| Compound | Space group | Functional | Bulk modulus B [GPa] | lab value |
|---|---|---|---|---|
| Be$_{5}$Co | F-43m | PBE | 150 | - |
| brannerite-type cadmium metavanadate | C2/m | r2SCAN+rVV10 | 107 | - |
| α-chromium sesquioxide | - | r2SCAN+rVV10 | 240 | bulk modulus 234 GPa |
| CaRuRhP2 | P4/nmm | r2SCAN | 114 | - |